{"compound": "Heusler Ni₂MnSn", "space_group": "Fm3̄m", "system": "(110) surface, 4.2 Å thick layer", "method": "DFT-PBE", "total magnetic moment per atom [μ_B/atom]": 1.13}
{"compound": "4H-ZnS", "space_group": "P6₃mc", "system": "Se dopant on a S site (site 2 of 2), 1 of 16 replaced", "method": "PET-OMat-S (machine-learned potential)", "substitution energy E_sub [eV]": 0.30}
{"compound": "CdZn₅S₆", "space_group": "P3m1", "method": "DFT-PBE", "a [Å]": 3.899, "length of lattice vector c [Å]": 19.26}
{"compound": "Zr2Au", "space_group": "I4/mmm", "system": "(100) surface, 5.0 Å film", "method": "WC", "near-Fermi-level density of states (DOS, window half-width ≈ 0.2 eV) [states/eV per atom]": 1.479}
{"compound": "rutile MoO2", "space_group": "P42/mnm", "lab value": "a = 4.847, c = 2.814 Å (diffraction); MoO2 (P21/c): density 6470 kg/m³ (298 K)", "method": "DFT-PBEsol", "a [Å]": 4.616, "length of lattice vector c [Å]": 3.159, "density [g/cc]": 6.313, "average nearest-neighbour interatomic distance [Å]": 1.991, "minimum interatomic distance [Å]": 1.991}
{"compound": "AgAl₃", "space_group": "C2/m", "system": "(010) surface, 7.4 Å thick layer", "method": "DFT-PBE", "near-Fermi-level density of states (DOS, window half-width ≈ 0.2 eV) [states/eV per atom]": 0.419}
{"compound": "rock-salt CaSe", "space_group": "Fm-3m", "system": "As substituting for Se, 1 in 16", "method": "DFT-r2SCAN", "net magnetic moment of the simulation cell (spin only) [Bohr magnetons]": 1, "max. atomic spin moment m_s [Bohr magnetons]": 0.281}
{"compound": "TiV3Mn4B4", "space_group": "Amm2", "method": "DFT-PBEsol", "cell volume per atom [A^3/atom]": 9.5}